Calculated properties

Calculations on wurtzite ZnO(10-10) surface (P63mc) (t_film = 11.4 Å) with LDA yield an ionization potential of 6.24 eV. Measurements on it find an ionisation energy of 7.82 eV ((10-10) face).

With rev-vdW-DF2, we obtain for niobium substituting for titanium (next to 6 Se) in TiSeTe (P-6m2) (12.5% Nb substitution) a density of states within about 0.4 eV of the Fermi level of 0.733 states/eV per atom.

Calculations on a (110)-oriented slab of TlAs (approximately 9 Å thick, with P on the outermost As sites) with r2SCAN+D3(BJ) yield an electron affinity of 4.64 eV.

Calculations on diamond-cubic Ge(110) surface (H-terminated 10.2 Å slab) with r2SCAN yield an electron affinity of 3.69 eV.

With rVV10, we obtain for bromine substituting for oxygen in orthorhombic HgO (on 1 of 16 sublattice sites) a substitution energy of 1.12 eV.

Calculations on NiCoFe2 (P4/mmm) with LDA yield a bulk modulus of 221 GPa.

With SevenNet-l3i5 (machine-learned potential), we obtain for WSnHfGeO8 (Imm2) a bulk modulus of 199 GPa.

With r2SCAN, we obtain for MoCrCN(11-20) surface (P-6m2) (t_film = 6.9 Å) (remark: doubtful) a surface energy of 3.01 J/m2.

Calculations on a neutral silicon-site vacancy (site 2 of 2) in Si2SnGeO8 (Cmm2) (24 atoms per supercell, pure elements as reference) with MACE-MPA-0 (machine-learned potential) yield a formation energy of 13.07 eV.

With r2SCAN+D4, we obtain for CeTh2O6 (Immm) a volume of 14.2 Å³/atom.

With HSE06@PBE, we obtain for neutral antisite gallium on the indium sublattice (site 1 of 3) in AlGa2In3N6 (Cm) (supercell size: 36 atoms) a theoretical widest gap near the Fermi level of 1.827 eV and a theoretical gap between filled and empty levels of 1.827 eV.

With EAM (force field), we obtain for Cu3Au-type Au3Pd a volume of 16.4 Å³/atom.

With PBEsol, we obtain for arsenic substituting for sulfur in Na2BaS2 (P-3m1) (on 1 of 12 sublattice sites) a net spin moment of the cell of 1 μB and a largest spin moment on one atom of 0.309 μB.

Calculations on rock-salt HfN(001) surface (t_film = 9.0 Å) with r2SCAN yield a work function of 2.15 eV. Experimentally, HfN (Fm-3m) has a work function of 3.7 eV.

Calculations on sphalerite-type CdSe with r2SCAN yield a lattice constant a of 6.134 Å, a density of 5.509 g/cm³, a mean distance to the nearest neighbour of 2.656 Å and a mean distance from Se to its 4 nearest neighbours of 2.656 Å. Measurements on it find a = 6.05 Å (β (cubic)) and a density of 5.66 g/cm³ (zinc blende).

With GLLB-SC, we obtain for neutral antisite selenium on the sulfur sublattice (next to 3 Cd and 1 Zn) in Zn3CdS3Se (P3m1) (+3% biaxial strain in the (0001) plane of the ordered structure, 32-atom supercell) a theoretical widest gap near the Fermi level of 2.507 eV and a theoretical gap between filled and empty levels of 2.507 eV.

Calculations on Ta2O5(010) surface (Pmmn) (t_film = 13.0 Å) with PBE (remark: doubtful: it includes the strain energy of another functional's geometry) yield a surface energy of 0.62 J/m2.

With PET-OMat-S (machine-learned potential), we obtain for GeSi5 (Imm2) a volume of 20.9 Å³/atom.

Calculations on SrHfZn3CdSb4 (Pm) with PBEsol yield a formation energy of -0.21 eV/atom.

With r2SCAN, we obtain for a neutral oxygen-site vacancy (next to 2 Ga, 1 In and 1 Mg) in Ga3InMg2O8 (R-3m) (28 atoms per supercell, pure elements as reference) (remark: doubtful: it includes the strain energy of another functional's geometry) a formation energy of 5.26 eV.

Calculations on AlInO3 (R3m) with PBE yield a shear modulus (Hill average) of 85.78 GPa, a Young's modulus (Hill average) of 222.4 GPa, an elastic constant C11 of 285.3 GPa, an elastic constant C12 of 141.4 GPa and an elastic constant C13 of 120.7 GPa.

Calculations on AgIr (P4/mmm) with r2SCAN yield a theoretical band gap of 0.00 eV.

With PBEsol, we obtain for MnP-type NiSi (Pnma) a volume of 11.8 Å³/atom. When it is measured, the volume is 12.10 Å³/atom (diffraction).

With PBEsol, we obtain for Sn2Ge3Se2Te3 (Cm) a lattice constant a of 21.96 Å, a lattice constant b of 4.178 Å, a lattice constant c of 6.019 Å, a density of 6.212 g/cm³, a mean distance to the nearest neighbour of 2.768 Å and a β of the conventional cell of 105.4 °.